{"formula": "Ag2 B2 Hg4 S5 Se3", "sg": "P1, no. 1", "xc": "DFT (PBEsol)", "mean atomic volume [Å³ per atom]": 21}
{"formula": "Al1 Cu2 Ti1", "sg": "Fm-3m, no. 225", "case": "-0.8% isotropic strain within the (001) plane", "xc": "hybrid DFT (HSE06)", "mean atomic volume [Å³ per atom]": 13, "expt.": "unstrained Al1 Cu2 Ti1 (Fm-3m): volume = 13.66 Å³/atom (diffraction)"}
{"formula": "N1 V3", "sg": "P6322, no. 182", "xc": "PET-OMat-S (machine-learned potential)", "mean atomic volume [Å³ per atom]": 12}
{"formula": "C1 Ge2 Pb1 Si2", "sg": "Cm, no. 8", "xc": "DFT (PBEsol)", "remark": "doubtful: it relaxed to a cell whose proportions differ from the given one's by over 8%", "mean atomic volume [Å³ per atom]": 20}